Computed values

- Mg3SeTe2 [P3m1]: DFT-LDA bulk modulus 42 GPa
- ZrCrN2 [P-3m1]: MACE-MPA-0 (machine-learned potential) (remark: not the ground state) bulk modulus 189 GPa
- wurtzite SiGe [P6_3mc]: DFT (PBEsol) bulk modulus 81 GPa
- copper: DFT (PBEsol) bulk modulus 164 GPa; vs expt.: bulk modulus 140 GPa (cold-drawn)
- Cs2Au4CdS4 [Ibam]: PET-MAD-S 1.6 (machine-learned potential) bulk modulus 29 GPa
- TaNb2P3 [P-6m2]: r2SCAN meta-GGA bulk modulus 198 GPa
- zinc oxide: r²SCAN+rVV10 bulk modulus 154 GPa; vs expt.: bulk modulus 143 GPa (wurtzite)
- InTe [C2/m]: DFT-LDA bulk modulus 29 GPa; vs expt.: InTe (I4/mcm): bulk modulus 28.7 GPa (high-pressure diffraction)
- CoPt2Ni [R-3m]: EAM (force field) bulk modulus 222 GPa
- ZrTaSe2Te2 [P2/m]: DFT (PBEsol) bulk modulus 30 GPa
- SnSi9 [I-4m2], on the lattice of GeSi9: PET-OMAD-S (machine-learned potential) bulk modulus 100 GPa
- Sn6SSe5 [C2/m]: PET-OMat-S (machine-learned potential) bulk modulus 48 GPa